Simulation summary

Task: estimate the PBE result for CrFeAs (space group P-62m) (remark: not the ground state).
Answer: mean density of states in a window of roughly ±0.2 eV centred on E_F 0.922 states/eV per atom, spin polarization near E_F 26.29 % and highest spin moment of any atom 2.386 μ_B
Measurements on CrFeAs (P-62m) find an ordered moment of 1.11 μB (single crystal, for Cr, 2.5 K, single-crystal neutron diffraction).

Q: What does rev-vdW-DF2 give for monoclinic Ru2NbVN4 (space group Cm, no. 8) (+2.4% biaxial strain parallel to (001), zero out-of-plane strain)?
A: The mean density of states in a window of roughly ±0.2 eV centred on E_F is 0.569 states/eV per atom.

Q: What does PBEsol give for cubic NiSi (space group F-43m, no. 216)?
A: The mean density of states in a window of roughly ±0.2 eV centred on E_F is 0.490 states/eV per atom and the mean magnitude of the group velocity on the Fermi surface is 8.319 10⁵ m/s.

Q: What does PBEsol give for tetragonal GeCuTe2 (space group P4/mmm, no. 123) (remark: doubtful)?
A: The mean density of states in a window of roughly ±0.2 eV centred on E_F is 0.557 states/eV per atom and the mean magnitude of the group velocity on the Fermi surface is 5.640 10⁵ m/s.

Task: estimate the PBE result for orthorhombic RuTaO4 (space group Cmmm, no. 65).
Answer: mean density of states in a window of roughly ±0.2 eV centred on E_F 0.553 states/eV per atom, spin polarization near E_F -49.51 % and highest spin moment of any atom 0.766 μ_B

Task: estimate the LDA result for PtCo2NiB4 (space group Pm) (on the lattice of FeCo2NiB4).
Answer: mean density of states in a window of roughly ±0.2 eV centred on E_F 0.474 states/eV per atom

Task: estimate the WC result for hexagonal AuAg3 (space group P-6m2, no. 187).
Answer: mean density of states in a window of roughly ±0.2 eV centred on E_F 0.272 states/eV per atom and mean magnitude of the group velocity on the Fermi surface 13.19 10⁵ m/s

Q: What does PBE give for AgIn (space group P-6m2) (+0.75% uniaxial strain along [11-20])?
A: The mean density of states in a window of roughly ±0.2 eV centred on E_F is 0.314 states/eV per atom, the mean magnitude of the group velocity on the Fermi surface is 11.03 10⁵ m/s, the strain energy is 0.145 meV per atom and the σ (uniaxial, tension positive) is 0.324 GPa.